formula, symmetry, case, theory, remark, result, experiment
Pb₂SnCd₂S₅, "R3m, No. 160", "(11-20) facet, 8.0 Å film", PBEsol, -, theoretical band-gap energy 1.33 eV, -
IrPtSi₂, "P2₁/m, No. 11", -, MACE-MPA-0 (machine-learned potential), -, mean atomic volume 14.9 Å³ per atom, -
SnGeSeTe, "P2₁/m, No. 11", "two-dimensional structure, 1 layer", LDA, -, theoretical band-gap energy 0.77 eV, -
Ru₂PtNi, "Cm, No. 8", "(010) facet, 6.6 Å film", LDA, doubtful: it includes the strain energy of another functional's geometry, γ_surf 3.09 J m⁻², -
InSb₃Se₃Te₃, "Pm, No. 6", -, PBE+D3(BJ), -, cell length a 7.137 angstrom; b lattice parameter 4.150 angstrom; cell length c 9.807 angstrom; mass density 6.443 g/cc; average distance from each atom to its closest neighbor 2.858 angstrom; cell angle beta (conventional cell) 102.6 °, -
TaSn2S5Se, Cm, -, r²SCAN+rVV10, -, enthalpy of formation -0.75 eV/atom, -
Rb₂SbCl₆, -, "(111) slab, about 12 Å thick, with Cs for the outermost Rb", PBEsol, -, density of electronic states g(E) within roughly 0.2 eV on either side of the Fermi level 0.377 states/eV per atom, -
In₂Te₂S, "Cm, No. 8", -, PBE, -, mass density 4.954 g/cc; average distance from each atom to its closest neighbor 2.663 angstrom; cell length a 14.31 angstrom; b lattice parameter 4.259 angstrom; cell length c 6.190 angstrom; cell angle beta (conventional cell) 113.3 °, -
AgCuSn, "I4/mmm, No. 139", "(001) facet, 19.9 Å film", PBEsol, doubtful, density of electronic states g(E) within roughly 0.2 eV on either side of the Fermi level 0.361 states/eV per atom, -
AgI-IV, -, "two-dimensional structure, 2 layers", PBE+D4, -, cleavage energy 0.32 J m⁻², -
TiGeSb, "P4/nmm, No. 129", "(100) facet, 3.7 Å film", PBEsol, -, WF 4.39 eV, -
InGaAsP, "I2₁2₁2₁, No. 24", -, PW91, doubtful: it includes the strain energy of another functional's geometry, ΔE_mix vs. P-4m2 InGaAs₂ and P-4m2 InGaP₂ 4.362 meV atom⁻¹, -
HfVO₄, "P2₁, No. 4", "(001) facet, 5.0 Å film", vdW-DF-cx, -, maximum local spin moment 0.949 μ_B, -
NbWS₂Te₂, "P-6m2, No. 187", "neutral Te self-interstitial, 24-atom cell", r²SCAN+rVV10, -, density of electronic states g(E) within roughly 0.4 eV on either side of the Fermi level 0.391 states/eV per atom, -
MnSb2Se4, P-1, "neutral Se vacancy (site 4 of 4), 28-atom cell", rVV10, not the ground state, average outward breathing displacement of the defect's nearest neighbours -0.119 angstrom; maximum host-atom displacement 0.350 angstrom, -
CdV₂O₆, "C2/m, No. 12", "(010) facet, 3.6 Å film", PBEsol, -, E_vac − E_CBM 4.91 eV, -
BeHg₃Zn₂S₆, "Cm, No. 8", "I-on-S substitution (site 5 of 6), 16.7% I", r2SCAN, -, cell length a 22.56 angstrom; b lattice parameter 3.923 angstrom; cell length c 7.154 angstrom; average distance from the impurity site to the 4 nearest atoms 2.999 angstrom; relative change in mean atomic volume 9.824 %, -
O1-CoO₂, "P-3m1, No. 164", "two-dimensional structure, 2 layers", LDA, -, density of electronic states g(E) within roughly 0.2 eV on either side of the Fermi level 0.862 states/eV per atom; spin polarisation near the Fermi level -56.02 %; maximum local spin moment 0.676 μ_B, -
Ga2SeS, R3m, "sheet, 1 layer", HSE06@PBE, doubtful, IP 6.72 eV, -
willemite-II Si₃N₄, -, "neutral N self-interstitial, 28-atom cell", PBE, -, theoretical widest DOS gap near the Fermi level EF 1.627 eV; theoretical highest occupied to lowest unoccupied eigenvalue gap 0.491 eV, undoped Si3N4 (amorphous): band gap 5.0 eV (approximate value)
TiGeSi, "F222, No. 22", "(110) facet, 6.3 Å film", optB88-vdW, -, WF 4.81 eV, -
B₅N₃As₂, "R3m, No. 160", -, PBEsol, -, density of electronic states g(E) within roughly 0.4 eV on either side of the Fermi level 0.084 states/eV per atom, -
MoSeTe, "Pmn2₁, No. 31", "two-dimensional structure, 2 layers", LDA, doubtful, E_vac − E_CBM 5.09 eV, -
ScSbSe2Te, -, sheet, PBE, doubtful, E_vac − E_CBM 4.72 eV, -
MgZnAl4O8, F-43m, -, SevenNet-0 (machine-learned potential), -, S-wave velocity of the polycrystalline material 4.734 km s⁻¹; Debye temperature (elastic) 736.0 K, -
Fe₅Ni, "Cmmm, No. 65", -, PBEsol, -, enthalpy of formation 0.02 eV/atom, -
Hf₃Ti₃C₂N₄, "Cm, No. 8", "neutral vacant C site (next to 2 Hf and 4 Ti), 36-atom cell, from the pure elements", r2SCAN, -, formation energy 2.04 eV, -
MgSiN₂, "P3m1, No. 156", "(11-20) facet, 9.3 Å film", PBE0@PBE, -, theoretical minimum direct energy gap 3.727 eV, "MgSiN2 (Pna21): smallest direct gap 6.35 eV (film, optical transmittance)"
CdZrNi₂In, "Cmmm, No. 65", -, PBEsol, "doubtful: the average over energy may be far from the value at the Fermi level itself, and can even change the other way", density of electronic states g(E) within roughly 0.4 eV on either side of the Fermi level 0.610 states/eV per atom, -
Pd3Cu, I4/mmm, -, MEAM (force field), -, mean atomic volume 13.8 Å³ per atom, -
SrB₆, "Pm-3m, No. 221", "(110) facet, 14.8 Å film", HSE06, -, WF 5.00 eV, SrB6 (Pm-3m): work function 2.67 eV (thermionic emitter)
Ge3Si7, P1, "neutral Ge vacancy (site 3 of 3), 30-atom cell, Ge-rich", PBE, doubtful, formation energy 3.42 eV, -